First-principles data

Task: estimate the r2SCAN result for Ta4CN3 in Pm-3m.
Answer: average volume per atom 11 Å³ per atom

Q: What does r2SCAN give for CoGa2Al6 intermetallic in P-62m, No. 189?
A: The average volume per atom is 16 Å³ per atom.

In experiments on Ba3OSn (Pm-3m), the volume is 32.34 Å³/atom (diffraction).
Q: What does r2SCAN give for antiperovskite Ba3OSn?
A: The average volume per atom is 33 Å³ per atom.

Task: estimate the r2SCAN result for the praseodymium silicide PrSi2 in I4_1/amd, No. 141.
Answer: average volume per atom 21 Å³ per atom

Measurements on SnTe (Fm-3m) find a volume of 31.55 Å³/atom (diffraction).
Task: estimate the r2SCAN result for rock-salt SnTe.
Answer: average volume per atom 32 Å³ per atom

Task: estimate the r2SCAN+rVV10 result for Au2BaSe4Si in I222, No. 23.
Answer: average volume per atom 27 Å³ per atom

Q: What does r2SCAN give for the calcium bromide CaBr4 in P-1, No. 2?
A: The average volume per atom is 32 Å³ per atom.

Experiment gives W (Im-3m) a volume of 15.85 Å³/atom (diffraction).
Task: estimate the r2SCAN result for bcc W.
Answer: average volume per atom 16 Å³ per atom

Task: estimate the r2SCAN result for the hafnium germanide Hf5Ge4 in P2_1/c, No. 14.
Answer: average volume per atom 19 Å³ per atom

Q: What does r2SCAN give for the indium gallium nitride InGa2N3 in Cmc2_1, No. 36?
A: The average volume per atom is 13 Å³ per atom.

Task: estimate the r2SCAN result for ZrTa2Al4 in I4/mmm.
Answer: average volume per atom 17 Å³ per atom

Task: estimate the r2SCAN result for the lanthanum iridium arsenide LaIr2As2 in P4/nmm, No. 129.
Answer: average volume per atom 19 Å³ per atom

Task: estimate the r2SCAN result for Hf5Ru3 intermetallic in P4/mmm, No. 123.
Answer: average volume per atom 18 Å³ per atom

Q: What does r2SCAN+U give for the zirconium vanadium oxide ZrV3O9 in Cc, No. 9?
A: The average volume per atom is 17 Å³ per atom.

Task: estimate the r2SCAN result for the uranium ruthenium carbide U2RuC2 in I4/mmm, No. 139.
Answer: average volume per atom 15 Å³ per atom

Task: estimate the r2SCAN result for the strontium cerium nitride SrCe2N3 in P6_3/mmc, No. 194.
Answer: average volume per atom 17 Å³ per atom